DFT results

In the lab, unstrained InN (P63mc) shows a volume of 15.39 Å³/atom (diffraction).
Task: estimate the GFN1-xTB (tight binding) result for wurtzite InN in P63mc (-4.5% biaxial strain in the (10-10) plane).
Answer: volume 16.6 Å³/atom

In the lab, GeS (Pnma) shows a smallest direct gap of 1.6 eV (single crystal, room-temperature absorption).
Q: What does GW (G0W0 from PBE) give for orthorhombic GeS in Pnma?
A: The calculated smallest direct gap is 1.518 eV.

Task: estimate the HSE06@PBE result for a sheet of BiSbSe2Te.
Answer: calculated smallest direct gap 1.644 eV

Experimentally, BiFeO3 (R3c) has an ordered moment of 3.9 μB (for Fe, give or take 0.2, including the spin that spreads onto neighbouring oxygen, at 5 K, by inelastic neutron scattering, on a single crystal).
Q: What does LDA give for BiFeO₃ in R3c (-1% isotropic strain within the (0001) plane) (remark: not the ground state)?
A: The density of states within about 0.2 eV of the Fermi level is 0.606 states/eV per atom, the spin polarisation near the Fermi level is -63.65 % and the largest spin moment on one atom is 2.633 μB.

Task: estimate the rev-vdW-DF2 result for WCrP₂Cl₂ in P6̄m2 (at 1.5 GPa).
Answer: change in volume -2.360 %

Task: estimate the r²SCAN result for Rb2PbCdCl6 in P4/mmm.
Answer: calculated smallest direct gap 2.834 eV

Q: What does PBEsol give for Y4GaN5 in R-3m (on the lattice of Sc4GaN5)?
A: The mean distance to the nearest neighbour is 2.197 Å and the mean distance from the Y site to its 6 nearest neighbours is 2.247 Å.

Task: estimate the LDA result for Sn₂GeSiO₈ in Pm (+0.75% isotropic strain within the (001) plane).
Answer: calculated band gap 1.36 eV

Task: estimate the PBEsol result for HfCo₂Si in P4/mmm (uniaxial strain ε = +0.5% along [110]).
Answer: volume 12.5 Å³/atom

Q: What does PBE give for K₂TaSbO₆ in Fm3̄m (at 9 GPa)?
A: The calculated smallest direct gap is 2.887 eV.

Q: What does PBEsol give for MgTi₂O₄ in Fd3̄m (-2.4% isotropic strain within the (001) plane)?
A: The density of states within about 0.4 eV of the Fermi level is 0.552 states/eV per atom, the energy relative to the unstrained cell is 8.412 meV/atom and the mean in-plane stress, positive in tension is -5.168 GPa.

Q: What does PBE give for MgAl₂SiO₆ in P6̄m2 (at 3 GPa)?
A: The volume is 9.6 Å³/atom.